DFT results

formula; symmetry; method; result; lab value
monoclinic NaO2V; C2/m, #12; DFT-PBEsol; "theoretical density 4.396 g/cm³; mean nearest-neighbour distance 2.087 Å; unit cell dimension a 5.072 Å; b 2.905 Å; lattice constant c 5.700 Å; conventional unit cell angle β 107.6 °"; a = 5.222, b = 2.975, c = 5.649 Å (powder, 20 K, diffraction, on the paper's own axes)
Au2In; P63/mmc; DFT-PBE; "theoretical density 14.29 g/cm³; mean nearest-neighbour distance 2.834 Å; unit cell dimension a 4.850 Å; lattice constant c 5.804 Å; Au-site bond distance averaged over the first neighbor shell 3.071 Å"; -